Bi2Se3 (R-3) by PBEsol => volume 31.4 Å³/atom; vs experiment: Bi2Se3 (R-3m): volume = 28.38 Å³/atom (diffraction)
Ga<sub>2</sub>Cu<sub>2</sub>Ca<sub>2</sub>Ba (R-3m) by PBEsol => volume 25.8 Å³/atom
Sn<sub>7</sub>Au<sub>2</sub>Ca (I4/mmm), uniaxially strained by +0.75% along [001] by HSE06 => volume 26.3 Å³/atom
Mo16AgAu (C2/m), +0.8% uniaxial strain along [100] by PBEsol => volume 15.6 Å³/atom
AuCuNiSr (Pm) by PBEsol => volume 20.4 Å³/atom
Lu<sub>2</sub>GeTe (I-42d) by r2SCAN+D3(BJ) => volume 35.0 Å³/atom
C<sub>7</sub>H<sub>8</sub>S (P2<sub>1</sub>), biaxial ε<sub>∥</sub> = +3.6%, (010) plane by r2SCAN+D4 => volume 10.7 Å³/atom
Al<sub>4</sub>Pt<sub>5</sub>Mg (P4/mmm) by LDA => volume 14.3 Å³/atom
NiO (R-3m) by PET-OMat-S (machine-learned potential) => volume 9.4 Å³/atom; vs experiment: NiO (Fm-3m): volume = 9.12 Å³/atom (diffraction)
CdPb<sub>3</sub>Se<sub>2</sub>Te<sub>2</sub> (R-3m), biaxial ε<sub>∥</sub> = +0.75%, (11-20) plane by r2SCAN => volume 30.5 Å³/atom
stannite ZnAg<sub>2</sub>SiSe<sub>4</sub>, biaxial ε<sub>∥</sub> = -1%, (001) plane by SevenNet-l3i5 (machine-learned potential) => volume 24.8 Å³/atom
AuNiAg<sub>2</sub> (P4/mmm), under 3 GPa pressure by TPSS => volume 15.1 Å³/atom
GaCrF<sub>6</sub> (R-3) by PBEsol => volume 11.7 Å³/atom
Ni<sub>4</sub>Pt<sub>3</sub> (C2/m) by PBEsol => volume 12.5 Å³/atom
Bi<sub>6</sub>GeTe<sub>3</sub>Se<sub>2</sub> (C2/m) by HISS => volume 29.8 Å³/atom
Ag2ZnSnS4 (C2) by WC => volume 22.7 Å³/atom
Nb2Re2S5Te3 (P3m1), -1% biaxial strain in the (0001) plane by r2SCAN+D3(BJ) => volume 20.3 Å³/atom
Sb<sub>2</sub>S<sub>3</sub> (P2<sub>1</sub>/m) by MACE-MPA-0 (machine-learned potential) => volume 29.2 Å³/atom; vs experiment: Sb2S3 (Pnma): volume = 24.33 Å³/atom (225 K, diffraction)
Cd<sub>4</sub>MgS<sub>3</sub>Te<sub>2</sub> (R3m), uniaxially strained by +3% along [0001] by HSE06 => volume 29.2 Å³/atom
C<sub>10</sub>H<sub>5</sub>ClF<sub>2</sub>N<sub>2</sub>OS (P-1) by r2SCAN+D3(BJ) => volume 11.4 Å³/atom; vs experiment: volume = 12.41 Å³/atom (296 K, diffraction)
L12 PtFe<sub>3</sub> (Pm-3m) by PBEsol => volume 12.4 Å³/atom; vs experiment: volume = 12.97 Å³/atom (diffraction)
B1 CdO, biaxial ε<sub>∥</sub> = -1%, (001) plane by LDA => volume 12.6 Å³/atom; vs experiment: unstrained CdO (Fm-3m): volume = 12.95 Å³/atom (diffraction)
Sn<sub>2</sub>AuYS<sub>4</sub> (P2/m) by r2SCAN => volume 23.0 Å³/atom
SnIn<sub>7</sub>Ba<sub>2</sub> (P-4m2), under 0.5 GPa pressure by r2SCAN => volume 30.3 Å³/atom